[r²SCAN] ordered TiGe0.5Si1.5 in C2221: V/N = 14 A^3/atom
[r²SCAN] B32 InLi: V/N = 20 A^3/atom; vs lab value: volume = 19.53 Å³/atom (diffraction)
[HSE06] samarium scandate in Pnma: V/N = 13 A^3/atom; vs lab value: volume = 12.70 Å³/atom (diffraction)
[r²SCAN+rVV10] sulphuryl fluoride in P41212: V/N = 14 A^3/atom
[r²SCAN] TaFePd6 in P4/mmm: V/N = 15 A^3/atom
[r²SCAN+D4] Ge3Te4 in R-3m: V/N = 27 A^3/atom
[r²SCAN+rVV10] Sn4Bi2Se7 in C2/m: V/N = 28 A^3/atom
[r²SCAN] Pd6Ca2As5 in I4/mmm: V/N = 18 A^3/atom
[r²SCAN] Tc2WSi in Fm-3m: V/N = 14 A^3/atom
[r²SCAN+rVV10] In5RbS8 in C2/m: V/N = 24 A^3/atom
[r²SCAN] Y2Se2S in Immm: V/N = 28 A^3/atom
[r²SCAN] CuTi4O2 in R-3m: V/N = 12 A^3/atom
[rev-vdW-DF2] Ga2Mg2TeS4 in P-3m1: V/N = 22 A^3/atom
[r²SCAN] PtHfSi in Pnma: V/N = 16 A^3/atom; vs lab value: volume = 15.91 Å³/atom (diffraction)
[r²SCAN] GaCdNd in P-62m: V/N = 24 A^3/atom
[r²SCAN] WLu2O6 in P212121: V/N = 12 A^3/atom; vs lab value: WLu2O6 (P2/c): volume = 11.96 Å³/atom (300 K, diffraction)